PBE run on tetragonal ordered Ca0.5Sr0.5GeO3 in P4/mmm finished: elastic constant C33 = 286.3 GPa, elastic constant C44 = 131.6 GPa
PBEsol run on KMgBi in P4/nmm finished: elastic constant C33 = 33.05 GPa, elastic constant C44 = 10.02 GPa, Poisson's ratio (Hill average) = 0.242, longitudinal speed of sound in a polycrystal = 2.950 km/s, transverse speed of sound in a polycrystal = 1.720 km/s, elastic Debye temperature = 177.1 K; vs observed: Debye temperature 212 K (single crystal, calorimetric, T^3 term of heat capacity)
r2SCAN run on GaF3 in R-3c finished: elastic constant C33 = 154.0 GPa, elastic constant C44 = 76.28 GPa, Poisson's ratio (Hill average) = 0.108, longitudinal speed of sound in a polycrystal = 5.108 km/s, transverse speed of sound in a polycrystal = 3.385 km/s, elastic Debye temperature = 488.1 K
GFN1-xTB (tight binding) run on SnSi11 in R3, on the lattice of GeSi11 finished: elastic constant C33 = 178.8 GPa, elastic constant C44 = 32.31 GPa